Sb2Se5 in Fdd2 by r2SCAN0 -> calculated minimum direct band gap 2.939 eV
ScGe2NbO8 in I-4m2, on the lattice of YGe2NbO8 by DFT-LDA -> calculated minimum direct band gap 3.158 eV
Tl3TeBr in C2/m, -1.5% biaxial strain in the (100) plane by HSEsol -> calculated minimum direct band gap 1.297 eV
CdInAlO4 in Imma, on the lattice of MgInAlO4 by hybrid DFT (HSE06) -> calculated minimum direct band gap 3.452 eV
In4GaAs5 in Imm2, -1% uniaxial strain along [100] by HSE12s -> calculated minimum direct band gap 0.558 eV; vs expt.: In0.8Ga0.2As (alloy, zinc blende, F-43m): band gap = 0.52 eV (film, 300 K, photoluminescence)
KNaZn₂P₂ in P4mm, No. 99 by hybrid DFT (HSE06) -> calculated minimum direct band gap 1.520 eV
RhAl₃S₆ in R3̄, No. 148, uniaxially strained by +0.8% along [0001] by DFT (PBEsol) -> calculated minimum direct band gap 1.041 eV
Sr₃PbO₄ in Pm3̄m, No. 221 by SCAN -> calculated minimum direct band gap 1.740 eV
BaCu2SiS3Se in P1 by SCAN0 -> calculated minimum direct band gap 3.430 eV
Al₂Te₂BrI in Cm, No. 8 by optPBE-vdW -> calculated minimum direct band gap 1.778 eV
Zn2Ga2O5 in R3m, +3% biaxial strain in the (10-10) plane by DD-r2SCANH+SOC -> calculated minimum direct band gap 3.697 eV
GaAl₃N₄ in R3̄m, No. 166, -1% equibiaxial strain in (0001) by DFT (PBEsol) -> calculated minimum direct band gap 3.949 eV; vs expt.: GaAl3N4 (alloy, P63mc): band gap = 5.2 eV (film, doped, 295 K, photoluminescence)
Ba₂HFI₂ in P4̄m2, No. 115, uniaxially strained by +1.6% along [110] by hybrid DFT (HSE06) -> calculated minimum direct band gap 4.497 eV
RbK2ReO4 in I-4, +1.6% biaxial strain in the (001) plane by LC-ωPBE -> calculated minimum direct band gap 9.254 eV, energy difference ΔE with respect to the unstrained lattice 2.075 meV per atom, avg. in-plane stress (+ = tension) 1.050 GPa
rutile-type ZrO₂, under 4 GPa pressure by HSEsol -> calculated minimum direct band gap 5.297 eV; vs expt.: ZrO2 (monoclinic, P21/c) at ambient pressure: smallest direct gap = 5.3 eV (electron energy loss spectroscopy)
SrPbS₂ in R3̄m, No. 166 by DFT-LDA -> calculated minimum direct band gap 1.574 eV
Ba₂Cu₃AgO₄ in C2/m, No. 12, under 4.5 GPa pressure by r2SCANh -> calculated minimum direct band gap 2.711 eV
BaAg₂SnS₄ in I222, No. 23, uniaxially strained by -1.2% along [010] by hybrid DFT (HSE06) -> calculated minimum direct band gap 2.096 eV, energy difference ΔE with respect to the unstrained lattice 0.251 meV per atom, uniaxial stress (tension positive) -0.274 GPa
ZrGeO₄ in Cmmm, No. 65, +0.8% equibiaxial strain in (010) by AM05 -> calculated minimum direct band gap 1.253 eV
HgBe₄S₅ in I4̄m2, No. 119 by hybrid DFT (HSE06) -> calculated minimum direct band gap 3.102 eV
Ca₂ZnO₃ in P2₁/m, No. 11 by DD-RSH-CAM -> calculated minimum direct band gap 6.348 eV
HfPtSSe₃ in P3m1, No. 156 by r2SCAN+D3(BJ) -> calculated minimum direct band gap 1.264 eV
ScTaO4 in P21/c by DFT-LDA -> calculated minimum direct band gap 2.632 eV
Rb2TiCl4Br2 in I4/mmm, +2.4% biaxial strain in the (001) plane by SCAN0 -> calculated minimum direct band gap 4.039 eV